With PET-OMat-S (machine-learned potential), we obtain for VNbCN (P3m1) (-3% biaxial strain in the (0001) plane) a V/N of 9.6 Å^3/atom.
When MoO2 (P42/mnm) is measured, the volume is 11.02 Å³/atom (diffraction). Calculations on rutile molybdenum dioxide (No. 136) (started as P21/c) with DFT (PBEsol) yield a V/N of 11.3 Å^3/atom.
Calculations on Mg6CdZnSe8 (No. 65) (-1% biaxial strain in the (100) plane) with CHGNet 0.3.0 (machine-learned potential) yield a V/N of 20.8 Å^3/atom.
Calculations on La4PbSb2 (No. 122) (+1.6% biaxial strain in the (001) plane) with SevenNet-0 (machine-learned potential) yield a V/N of 34.1 Å^3/atom.
Calculations on In2Ga2SeTe3 (No. 25) (at 4.5 GPa) with MACE-MPA-0 (machine-learned potential) yield a V/N of 25.3 Å^3/atom.
With PET-OMat-S+D3(BJ) (machine-learned potential), we obtain for Sn3S5Se (No. 156) a V/N of 23.2 Å^3/atom.
With PET-MAD-S 1.6+D3(BJ) (machine-learned potential), we obtain for BeSc2P2S (No. 187) a V/N of 21.0 Å^3/atom.
Calculations on SnAsBr (P3m1) with PBE+D3(BJ) yield a V/N of 27.8 Å^3/atom.
Calculations on ordered AlSb0.25As0.75 (No. 38) with DFT (r2SCAN) yield a V/N of 24.5 Å^3/atom.
Measurements on unstrained BaTiO3 (Pm-3m) find a volume of 12.87 Å³/atom (diffraction). Calculations on cubic BaTiO3 (Pm-3m) (-1% biaxial strain in the (001) plane) with WC yield a V/N of 12.5 Å^3/atom.
With MACE-MPA-0 (machine-learned potential), we obtain for SrCdF4 (R-3m) (at 4 GPa) a V/N of 14.6 Å^3/atom.
As measured, unstrained SrTiO3 (Pm-3m) has a volume of 11.85 Å³/atom (diffraction). With DFT (r2SCAN), we obtain for strontium titanium oxide (No. 38) (+0.8% uniaxial strain along [100]) a V/N of 12.0 Å^3/atom.
Calculations on ordered PdSi0.25Ge0.75 (No. 6) with DFT (PBEsol) yield a V/N of 15.5 Å^3/atom.
With LAK, we obtain for NbNiSi (No. 216) a V/N of 15.6 Å^3/atom.
Calculations on Sr2SnZrO6 (No. 38) (at 8 GPa) with SevenNet-l3i5 (machine-learned potential) yield a V/N of 13.7 Å^3/atom.
Calculations on Fe2Ni (P-3m1) with DFT (PBEsol) yield a V/N of 11.0 Å^3/atom.
With DFT (r2SCAN), we obtain for ZrMo5N6 (No. 12) (+0.8% biaxial strain in the (001) plane) a V/N of 10.5 Å^3/atom.
With PBEsol+D3, we obtain for ordered GaTe0.5Se0.5 (No. 187) a V/N of 27.1 Å^3/atom.
Measurements on Sr3PbO (Pm-3m) find a volume of 27.32 Å³/atom (diffraction). Calculations on inverse perovskite Sr3PbO with PBE+D3(BJ) yield a V/N of 27.2 Å^3/atom.
Calculations on ordered Si0.5Ge0.5 (No. 51) with Tersoff (force field) yield a V/N of 21.3 Å^3/atom.
Calculations on Cd2BiTaO6 (R-3) (-2% biaxial strain in the (0001) plane) with MACE-MPA-0 (machine-learned potential) yield a V/N of 14.0 Å^3/atom.
With DFT (PBEsol), we obtain for ordered Sr0.5Ca0.5Mg2 (No. 186) (-4.5% biaxial strain in the (0001) plane) a V/N of 27.4 Å^3/atom.
Measurements on TiO2 (I41/amd) find a volume of 11.17 Å³/atom (diffraction). Calculations on anatase TiO2 (I41/amd) with DFT-LDA yield a V/N of 11.1 Å^3/atom.
With DFT (PBEsol), we obtain for sodium thioarsenate (No. 215) a V/N of 39.8 Å^3/atom.
Calculations on Ba2ZrTiO6 (No. 25) (+0.5% biaxial strain in the (010) plane) with MACE-MPA-0 (machine-learned potential) yield a V/N of 14.6 Å^3/atom.
With PBE+D3(BJ), we obtain for AlB7N8 (No. 35) (-3% uniaxial strain along [001]) a V/N of 9.2 Å^3/atom.
With DFT (PBE), we obtain for Ba2NbRuO6 (Fm-3m) a V/N of 13.5 Å^3/atom.
Calculations on HfZrTi2S8 (No. 156) (+1.5% biaxial strain in the (0001) plane) with PET-MAD-S 1.6+D3(BJ) (machine-learned potential) yield a V/N of 21.3 Å^3/atom.
With DFT (PBEsol), we obtain for BST50 (No. 25) a V/N of 12.3 Å^3/atom.
Calculations on MgZnGeO4 (I212121) (+1.2% uniaxial strain along [010]) with MACE-MPA-0 (machine-learned potential) yield a V/N of 12.7 Å^3/atom.
Calculations on zinc silicon nitride (No. 156) (-0.75% biaxial strain in the (0001) plane) with LAK yield a V/N of 10.6 Å^3/atom.
With DFT (PBEsol), we obtain for ordered Hf0.5Zr0.5O2 (No. 115) (+0.8% uniaxial strain along [110]) a V/N of 11.0 Å^3/atom.